DFT results

Formula  Space group  Case  observed  Method  Remark  Result
SnPtS4  -  2D sheet, uniaxial strain of +3% parallel to the shortest primitive vector, no Poisson relaxation  -  PBEsol  -  ionization potential 6.21 eV
In2GaYN4  Pm  -  -  MACE-MPA-0 (machine-learned potential)  without LO-TO splitting  top optical phonon 566 cm⁻¹
2H-tungsten(IV) selenide  -  [1-100] axis strained uniaxially by +1.6%  -  GFN1-xTB (tight binding)  -  lowest optical phonon at the zone centre (negative if imaginary) 22.63 cm⁻¹
AuAlI4  R-3m  -  -  PBE+D3(BJ)  -  calculated band gap 0.00 eV
TiWO5  Pmc21  -2% biaxial strain in the (001) plane  -  PBE  -  lattice constant a 3.422 Å; lattice constant b 5.462 Å; lattice constant c 12.01 Å; density 4.610 g/cm³; mean distance to the nearest neighbour 1.818 Å; shortest distance from W to its first shell of neighbours 1.752 Å
YCd2Ge2  P-3m1  -  -  LDA  -  density of states within about 0.2 eV of the Fermi level 0.343 states/eV per atom
h-magnesium monoxide  P63/mmc  -2.4% biaxial (11-20) strain at constant perpendicular cell length  -  PET-OMat-S (machine-learned potential)  -  lowest optical phonon at the zone centre (negative if imaginary) 289.4 cm⁻¹
MgCdS2  P3m1  -  -  r2SCAN0  -  calculated band gap 4.07 eV
IrPt2PdSi4  Pm  [001] axis strained uniaxially by +3%  -  PBE  -  volume 15.2 Å³ per atom
Th2Cu  I4/mcm  on the lattice of Th2Au  -  r2SCAN+rVV10  -  density of states within about 0.2 eV of the Fermi level 1.192 states/eV per atom
CdMn3Ru4O12  Im-3  -  -  PBE+U  -  largest spin moment on one atom 4.280 μB
PbSnSTe  Amm2  -  -  LDA  -  volume 27.7 Å³ per atom
Mn5O8  C2/m  +2% biaxial strain in the (001) plane  -  PBEsol  doubtful: this method may have relaxed the cell to another structure than the given one  net moment 0.08 μB per atom
BaZnOSe  Pm  -1.5% biaxial strain in the (001) plane  -  PBE  -  mean electron mass 0.37 electron masses
hcp copper  -  -  Cu (Fm-3m): volume = 11.81 Å³/atom (diffraction)  PBEsol  -  volume 11.3 Å³ per atom
Li2GaAlO4  C2/m  +1% biaxial strain in the (001) plane  -  PET-MAD-S 1.6 (machine-learned potential)  -  energy relative to the unstrained cell 1.460 meV/atom; mean in-plane stress, positive in tension 2.720 GPa
LaOBiS2  -  2D sheet, ε_biax = +1.6% in plane  -  PBE  -  electron affinity 4.43 eV
EuCo2Al9  P6/mmm  +4.5% uniaxial strain along [1-100]  -  r2SCAN  -  net moment 0.59 μB per atom
MgScYO4  Aem2  pressure: 12 GPa  -  r2SCAN  -  volume 10.8 Å³ per atom
Rb2InCuCl6  Fm-3m  -2.4% equibiaxial strain in (001)  -  r2SCAN  -  density 3.683 g/cm³; mean distance to the nearest neighbour 2.657 Å; shortest distance from Cu to its first shell of neighbours 2.399 Å; longest distance from Cu to its first shell of neighbours 2.678 Å; strain normal to the (001) plane 3.397 %
cubic LaCoO3  Pm-3m  at 5 GPa  LaCoO3 (Pm-3m) at ambient pressure: volume = 11.15 Å³/atom (diffraction)  PBEsol  -  volume 10.7 Å³ per atom
CdHg5Sb4  P-42m  -  -  HSE06  -  calculated band gap 0.00 eV
delafossite ScCuO2  R-3m  strained +0.75% in shear between [11-20] and [1-100]  -  PBEsol  without LO-TO splitting  top optical phonon 693 cm⁻¹
Cr3O  P-31c  [0001] axis strained uniaxially by -1.2%  -  PBEsol  doubtful  uniaxial stress, positive in tension -2.090 GPa
Zn2SSe  P-4m2  +1.6% equibiaxial strain in (110)  -  PBE  -  lowest optical phonon at the zone centre (negative if imaginary) 78.36 cm⁻¹
SnSSe  P3m1  -2.4% equibiaxial strain in (0001)  -  r2SCAN+D3(BJ)  -  energy relative to the unstrained cell 14.03 meV/atom; mean in-plane stress, positive in tension -3.913 GPa
Pb2SSe  R-3m  cell parameters taken from Sn2SSe  -  PET-MAD-S 1.6 (machine-learned potential)  -  bulk modulus 71 GPa
strontium lanthanum gallate  I4mm  cell parameters taken from SrYGaO4  -  PBE  -  calculated smallest direct gap 3.605 eV
W2S3Te  P3m1  -  -  PBEsol  -  calculated band gap 0.37 eV
antiperovskite Cr3PtN  -  +3.6% equibiaxial strain in (111)  -  PBEsol  -  density of states within about 0.2 eV of the Fermi level 1.358 states/eV per atom; spin polarisation near the Fermi level 4.86 %; largest spin moment on one atom 0.483 μB
W4S7Se  P3m1  +2.4% biaxial (0001) strain at constant perpendicular cell length  -  PBE+D3(BJ)  -  energy relative to the unstrained cell 17.99 meV/atom; mean in-plane stress, positive in tension 6.460 GPa
MgCdZn2S4  P3m1  -1% equibiaxial strain in (0001)  -  HSE06  -  calculated band gap 2.64 eV